First-principles data

Q: What does HSE06+D3 give for C6H7N3OS [P21/c] (at 4 GPa)?
A: The lattice parameter along the a axis is 10.40 Å, the lattice constant b is 5.256 Å, the cell length c is 11.54 Å, the mass density is 1.789 g/cm³, the mean NN distance is 1.143 Å and the smallest first-neighbour distance of oxygen is 1.253 Å.

Task: estimate the PBEsol result for Mg₃Te₄Y [Cmmm].
Answer: theoretical VBM–CBM gap 0.0 eV

Task: estimate the r²SCAN result for Ca₂Co₂Mg [Immm] (on the lattice of Ca2MgRh2).
Answer: electronic density of states near the Fermi level (within about 0.2 eV) 0.623 states/eV per atom, spin polarisation of the electronic states near the Fermi level -29.57 % and maximum local spin moment 1.665 Bohr magnetons

Q: What does HSE06 give for CoPd₃ [P4/nmm] (remark: doubtful)?
A: The maximum local spin moment is 2.278 Bohr magnetons.
Experiment gives CoPd3 (alloy, Fm-3m) an ordered moment of 2 μB (for Co, neutron diffuse scattering).

Q: What does r2SCAN+D3(BJ) give for C₆H₁₈Si₂Po [C2/c]?
A: The theoretical VBM–CBM gap is 3.7 eV.

Task: estimate the PBEsol result for Ge₂Si₄Ta₃ [C2].
Answer: electronic density of states near the Fermi level (within about 0.2 eV) 0.382 states/eV per atom

Task: estimate the MACE-MPA-0 (machine-learned potential) result for ordered Ti₀.₁₂₅Zr₀.₈₇₅ [Immm].
Answer: ΔHf 0.1 eV atom⁻¹

Q: What does PBEsol give for BFe₃ [I4̄2m] (-1.5% biaxial strain in the (001) plane)?
A: The average volume per atom is 9 Å³/atom.

Q: What does PBEsol give for ordered HfZrCSe₀.₅S₀.₅ [P3m1] (P3m1 order with 37% unlike pairs)?
A: The average volume per atom is 15 Å³/atom.

Task: estimate the PBEsol result for MoO₆TaTi [P3̄1c].
Answer: maximum local spin moment 2.090 Bohr magnetons

Task: estimate the MGGAC result for Fe₃Ni₂ [P4/mmm] (+1.6% uniaxial strain along [100]).
Answer: electronic density of states near the Fermi level (within about 0.2 eV) 0.673 states/eV per atom, spin polarisation of the electronic states near the Fermi level -61.28 % and maximum local spin moment 2.983 Bohr magnetons
As measured, unstrained Fe0.6Ni0.4 (alloy, Fm-3m) has an ordered moment of 2.44 μB (polycrystal, for Fe, 298 K, disordered, neutron scattering).

Q: What does r²SCAN give for RbNaBi2Ti4O12 [Amm2] (remark: doubtful)?
A: The hole eff. mass (directional harmonic avg.) is 1.509 mₑ.